First-principles data

GGA-PBEsol gives Ta₃ZrSi₈ (Amm2) a volume of 15.2 Å³/atom.
WC predicts that rock-salt tin monoselenide (Fm3̄m) has a volume of 27.0 Å³/atom. When SnSe (Fm-3m) is measured, the volume is 27.27 Å³/atom (diffraction).
PET-OMat-S (machine-learned potential) gives CoBa₂Si₂O₇ (P4̄2₁m) a volume of 15.8 Å³/atom. In experiments on CoBa2Si2O7 (P-421m), the volume is 14.85 Å³/atom (293 K, diffraction).
GGA-PBEsol gives WGeSiO₆ (P2) a volume of 15.8 Å³/atom.
PW91 gives rock-salt SnTe (Fm-3m) (at 0.5 GPa) a volume of 32.3 Å³/atom. In the lab, SnTe (Fm-3m) at ambient pressure shows a volume of 31.11 Å³/atom (diffraction).
GGA-PBE gives PdPt₂Si (P2₁/m) a volume of 16.5 Å³/atom.
GGA-PBEsol gives TaZrC₂ (P4/mmm) a volume of 11.7 Å³/atom.
r²SCAN gives K6ZnSe4 (P63mc) (+1.5% biaxial strain in the (0001) plane) a volume of 32.8 Å³/atom.
LDA predicts that ordered Hf₀.₅Zr₀.₅ (P6̄m2) (+1% biaxial strain in the (0001) plane) has a volume of 21.5 Å³/atom.
GGA-PBE gives RbAlO₂ (rubidium aluminate) (Fd3̄m) a volume of 16.8 Å³/atom. As measured, it has a volume of 15.47 Å³/atom (diffraction).
GGA-PBEsol predicts that β-MnO2 (P42/mnm) (-2.4% biaxial strain in the (001) plane) has a volume of 8.7 Å³/atom. When unstrained MnO2 (P42/mnm) is measured, the volume is 9.25 Å³/atom (diffraction).
GGA-PBE gives Pb2TiSnO6 (Pmm2) (-1.5% biaxial strain in the (100) plane) a volume of 13.6 Å³/atom.
GGA-PBE predicts that ordered Ge₀.₁₈₇₅Si₀.₈₁₂₅ (Pm) (+1.5% biaxial strain in the (001) plane) has a volume of 21.6 Å³/atom.
LDA predicts that Ga₃SbTe₆ (R3m) has a volume of 27.0 Å³/atom.
r²SCAN gives SnCuAg₂ (P3m1) (at 4 GPa) a volume of 17.4 Å³/atom.
GGA-PBEsol gives ordered GaP₀.₅As₀.₅ (P3m1) (-1.5% biaxial strain in the (0001) plane) a volume of 20.8 Å³/atom.
CHGNet 0.3.0 (machine-learned potential) gives calcio-olivine (C2S) (-4.5% biaxial strain in the (001) plane) a volume of 13.4 Å³/atom. When unstrained Ca2SiO4 (Pnma) is measured, the volume is 14.02 Å³/atom (diffraction).
GFN1-xTB (tight binding) predicts that WNbS₄ (Cm) (-1% biaxial strain in the (100) plane) has a volume of 16.1 Å³/atom.
r²SCAN predicts that SnNi₂ (P6₃/mmc) (at 10 GPa) has a volume of 12.9 Å³/atom.
GGA-PBE predicts that TaSi4C5 (Imm2) has a volume of 11.3 Å³/atom.
GGA-PBEsol gives SnK₂GeCl₆ (Pm) (-0.75% biaxial strain in the (100) plane) a volume of 29.1 Å³/atom.
LDA predicts that Sn3Ge2 (P4/mbm) (+1% uniaxial strain along [110]) has a volume of 23.0 Å³/atom.
PBEsol+D3 gives ordered Ba₀.₅Sr₀.₅O₂ (I422) a volume of 14.7 Å³/atom.
vdW-DF2 predicts that RuHfCa₂O₆ (C2/m) has a volume of 13.1 Å³/atom.